Formula & Symmetry & System & Method & Remark & Result & observed \\
\hline
Sc2S3 & Fddd & Cu substituting for Sc (site 2 of 2), 1 in 16 & DFT-HSE06 & doubtful: the moment doesn't fit the electron count, so bands are partly filled on this k-mesh & calculated largest spacing between adjacent energy levels near the Fermi level 1.281 eV; calculated E$_{gap}$ (HOMO-LUMO) 0.000 eV; M$_{tot}$ per cell 1 μ_B; maximum site-projected spin moment 0.494 μ_B & Sc2S3 (Fddd): optical gap = 2.53 eV (at an unstated temperature, by diffuse reflectance, on a powder) \\
ScSbO$_{4}$ & C2/c & neutral missing Sb atom (VSb), 24-atom cell & DFT (LDA) & doubtful: the moment doesn't fit the electron count, so bands are partly filled on this k-mesh & calculated largest spacing between adjacent energy levels near the Fermi level 2.011 eV; calculated E$_{gap}$ (HOMO-LUMO) 0.000 eV & - \\
rhombohedral Sb$_{2}$Te$_{3}$ & R$\bar{3}$m & Ag atom occupying a Sb lattice site (AgSb), 1 in 14 & HSE06+D3(BJ) & doubtful: the k-mesh, or the interpolation on it, may be too coarse & calculated largest spacing between adjacent energy levels near the Fermi level 0.310 eV & undoped Sb2Te3 (tetradymite, R-3m): band gap = 0.3 eV (298 K) \\
In7P4Sb3 & P1 & neutral Sb-on-P antisite (site 4 of 4), 28-atom cell & HISS & - & calculated largest spacing between adjacent energy levels near the Fermi level 0.818 eV; calculated E$_{gap}$ (HOMO-LUMO) 0.818 eV & - \\
Ba2ScSbO6 & Fm-3m & - & GW (G0W0 from r2SCAN) & - & calculated largest spacing between adjacent energy levels near the Fermi level 5.964 eV; calculated E$_{gap}$ (HOMO-LUMO) 5.964 eV & band gap = 4.2 eV (powder, diffuse reflectance) \\
ordered Sr$_{0.25}$Ca$_{0.75}$O & Pm$\bar{3}$m & Bi atom occupying a Sr lattice site (BiSr), 1 in 4 & DFT-HSE06 & - & calculated largest spacing between adjacent energy levels near the Fermi level 3.728 eV; calculated E$_{gap}$ (HOMO-LUMO) 0.000 eV & - \\
rutile-type SiO$_{2}$ & - & - & r2SCAN+D3(BJ)-ATM & - & calculated largest spacing between adjacent energy levels near the Fermi level 6.598 eV; calculated E$_{gap}$ (HOMO-LUMO) 6.598 eV & optical gap = 8.75 eV (single crystal, 290 K, optical absorption threshold) \\
Ag$_{3}$AsS$_{4}$ & Pmn2$_{1}$ & Ta atom occupying an Ag lattice site (TaAg) (site 2 of 2), 1 in 12 & DFT-HSE06 & - & calculated largest spacing between adjacent energy levels near the Fermi level 0.812 eV; calculated E$_{gap}$ (HOMO-LUMO) 0.665 eV & - \\
NbWMoCu & F$\bar{4}$3m & - & PBE0 & doubtful & calculated largest spacing between adjacent energy levels near the Fermi level 0.633 eV; calculated E$_{gap}$ (HOMO-LUMO) 0.633 eV & - \\
BaYCuTe$_{3}$ & Cmcm & Br atom occupying a Te lattice site (BrTe) (6-fold site), 1 in 18 & WC & - & calculated largest spacing between adjacent energy levels near the Fermi level 0.559 eV; calculated E$_{gap}$ (HOMO-LUMO) 0.000 eV & - \\
Al$_{5}$NP$_{4}$ & I$\bar{4}$ & neutral missing P atom (VP), 30-atom cell & DFT-PBEsol & - & calculated largest spacing between adjacent energy levels near the Fermi level 0.731 eV; calculated E$_{gap}$ (HOMO-LUMO) 0.000 eV & - \\
Fe$_{3}$Al$_{2}$Si$_{3}$ & P$\bar{1}$ & Au atom occupying an Al lattice site (AuAl) (15-fold site), 1 in 8 & DFT-HSE06 & - & calculated largest spacing between adjacent energy levels near the Fermi level 0.306 eV; calculated E$_{gap}$ (HOMO-LUMO) 0.184 eV & undoped Fe3Al2Si3 (P-1): band gap = 0.18 eV (polycrystal, Arrhenius plot of resistivity) \\
Ra$_{2}$CaBi$_{2}$ & Cc & Sr atom occupying a Ra lattice site (SrRa) (5-fold site), 1 in 12 & LC-ωPBE & - & calculated largest spacing between adjacent energy levels near the Fermi level 5.008 eV; calculated E$_{gap}$ (HOMO-LUMO) 5.008 eV & - \\
hexagonal Cs$_{2}$NaGaF$_{6}$ & - & Cd atom occupying a Na lattice site (CdNa), 1 in 4 & DFT-r2SCAN & - & calculated largest spacing between adjacent energy levels near the Fermi level 4.836 eV; calculated E$_{gap}$ (HOMO-LUMO) 0.000 eV & - \\
ordered In$_{0.5}$Al$_{0.5}$I$_{2}$ & P2$_{1}$/m & neutral interstitial I (I$_{i}$), 24-atom cell & r2SCAN+rVV10 & - & calculated largest spacing between adjacent energy levels near the Fermi level 1.838 eV; calculated E$_{gap}$ (HOMO-LUMO) 0.423 eV & - \\
Hf$_{3}$Ni$_{4}$As$_{4}$ & Fmm2 & - & B1WC & - & calculated largest spacing between adjacent energy levels near the Fermi level 1.048 eV; calculated E$_{gap}$ (HOMO-LUMO) 1.048 eV & - \\
Re$_{3}$Cl$_{8}$F & Cm & far pair & DFT-r2SCAN & - & calculated largest spacing between adjacent energy levels near the Fermi level 0.994 eV; calculated E$_{gap}$ (HOMO-LUMO) 0.994 eV & - \\
CaSn$_{2}$O$_{4}$ & Imma & As atom occupying a Sn lattice site (AsSn) (2-fold site), 25% As & DD-r2SCANH & - & calculated largest spacing between adjacent energy levels near the Fermi level 2.474 eV; calculated E$_{gap}$ (HOMO-LUMO) 2.474 eV; M$_{tot}$ per cell 1 μ_B; maximum site-projected spin moment 0.201 μ_B & - \\
InGaS$_{3}$ & P6$_{1}$ & Mo atom occupying a Ga lattice site (MoGa), 1 in 6 & MS0 & - & calculated largest spacing between adjacent energy levels near the Fermi level 0.969 eV; calculated E$_{gap}$ (HOMO-LUMO) 0.406 eV & undoped InGaS3 (P61): band gap = 2.73 eV (imaging spectroscopic ellipsometry) \\
MoOBr$_{4}$ & I4 & neutral missing O atom (VO), 30-atom cell & DFT (LDA) & doubtful: the run may have ended in a false, metastable or unconverged electronic or spin state & calculated largest spacing between adjacent energy levels near the Fermi level 0.638 eV & - \\
Ga$_{6}$PAs$_{3}$Sb$_{2}$ & C2 & - & DD-RSH-CAM & - & calculated largest spacing between adjacent energy levels near the Fermi level 0.943 eV; calculated E$_{gap}$ (HOMO-LUMO) 0.943 eV & - \\
ordered CsLi$_{2}$As$_{0.5}$Sb$_{0.5}$ & Pmm2 & - & HISS & - & calculated largest spacing between adjacent energy levels near the Fermi level 1.471 eV; calculated E$_{gap}$ (HOMO-LUMO) 1.471 eV & - \\
Pb3O4 & P42/mbc & Fe substituting for Pb (3-fold site), 1 in 12 & DD-r2SCANH & doubtful & calculated largest spacing between adjacent energy levels near the Fermi level 1.902 eV & Pb3O4 (P42/mbc): band gap = 2.1 eV (n-type) \\
Ag$_{2}$Cr$_{2}$O$_{7}$ & C2/m & - & RS-DDH & - & calculated largest spacing between adjacent energy levels near the Fermi level 2.047 eV; calculated E$_{gap}$ (HOMO-LUMO) 2.047 eV & - \\